First-principles data

## hexagonal Y4InGaN2 (P-6m2)
MACE-MPA-0 (machine-learned potential) results
isotropic shear modulus μ (Hill approximation): 45.87 GPa
modulus of elasticity (Hill average): 115.0 GPa
C11: 137.9 GPa
C12: 47.29 GPa
C13: 45.60 GPa
C33: 145.7 GPa

## Pd3InSn2 (P6/mmm), on the lattice of Ni3InSn2
HSE06 results
calculated E_gap: 0.0 eV

## Ba2GaNbO6 (P4/mmm), -1.6% uniaxial strain along [100]
r²SCAN results
strain energy per atom: 2.805 meV atom⁻¹
longitudinal stress in uniaxial tension (+) or compression (−): -4.299 GPa

## C2N2O6S2 (C2/c), at 1.5 GPa
HSE06+D3(BJ) results
calculated E_gap: 5.3 eV

## rhombohedral BaCa6 (R-3)
PET-OMat-S (machine-learned potential) results
lowest Γ-point phonon frequency excluding acoustic modes (imaginary reported as negative): 35.33 cm⁻¹

## rhombohedral NbRuNiSi3 (R3m)
PBEsol results
calculated E_gap: 0.0 eV

## orthorhombic POCl3 (Pmn2_1), at 3 GPa
GW (G0W0@HSE06) results
calculated lowest direct bandgap: 8.477 eV
median of the optical transition energies: 14.25 eV

## La4Al3InO12 (P-1)
r²SCAN results
volume: 12 Å³ per atom

## rhombohedral In4Al3NAs6 (R3m), +1.5% (0001) biaxial strain
GAM results
volume: 26 Å³ per atom

## Y3PdNiCuAl3 (P-6)
SevenNet-0 (machine-learned potential) results
enthalpy of formation: -0.7 eV atom⁻¹

## tetragonal Yb2PdPtSb2 (P-4m2)
r²SCAN results
enthalpy of formation: -1.1 eV atom⁻¹

## hexagonal Nb2SN (P6_3/mmc)
PET-OMat-S (machine-learned potential) results
volume: 14 Å³ per atom

## monoclinic ZrSn2S4Se2 (Cm), +1.6% uniaxial deformation along [010]
CAM-B3LYP results
calculated lowest direct bandgap: 4.410 eV

## ScPd6Sb (P4/mmm)
r²SCAN results
lattice parameter a: 5.632 angstrom
lattice constant c: 4.027 angstrom
volumetric mass density: 10.47 g/cc
⟨dNN⟩: 2.798 angstrom
shortest center-to-vertex distance in the Sb coordination polyhedron: 2.816 angstrom
d_max from Sb to its first coordination shell: 2.849 angstrom

## M-Nb2O5 (I4/mmm), +1% uniaxial strain along [110]
PBEsol results
calculated lowest direct bandgap: 1.930 eV
experiment: unstrained Nb2O5 (orthorhombic T-phase, Pbam): band gap 3.42 eV (powder, UV-vis spectroscopy)

## hexagonal NbMnC (P-62m)
r²SCAN results
enthalpy of formation: -0.2 eV atom⁻¹

## Cs2TeI6 (Fm-3m)
HSE06 results
calculated lowest direct bandgap: 2.342 eV
isotropic shear modulus μ (Hill approximation): 4.09 GPa
modulus of elasticity (Hill average): 10.41 GPa
C11: 11.72 GPa
C12: 5.55 GPa
C44: 4.95 GPa

## orthorhombic Ti6RhCu (Pmmm)
PBEsol results
volume: 15 Å³ per atom

## tetragonal Y6In3O2 (I4/mmm), ε_biax = +2.4% in the (001) plane, all other strains zero
HISS results
DOS within ~0.4 eV of EF: 0.348 states/eV per atom
strain energy per atom: 13.06 meV atom⁻¹
average of the two in-plane principal stresses (tension taken as positive): 3.508 GPa

## monoclinic Be2Pb5S5Se2 (Cm)
SevenNet-l3i5 (machine-learned potential) results
lowest Γ-point phonon frequency excluding acoustic modes (imaginary reported as negative): 25.76 cm⁻¹

## tetragonal KYNb2O6 (I-42m)
r²SCAN results
volume: 13 Å³ per atom

## CsInCdCl6 (P312)
r²SCAN results
compression modulus: 17 GPa

## tetragonal Fe5RhPt2 (I4/mmm)
PBEsol results
DOS within ~0.2 eV of EF: 1.156 states/eV per atom
near-EF spin polarization: -18.49 %
maximum local spin moment: 2.712 μB
MAE per atom (> 0 for easy axis): 1.075 meV atom⁻¹
Ku: 13.58 MJ/m³
orbital magnetic moment μL of the most magnetic species: 0.078 μB

## Hf3Pb (Pm-3n)
HSE06 results
DOS within ~0.2 eV of EF: 0.878 states/eV per atom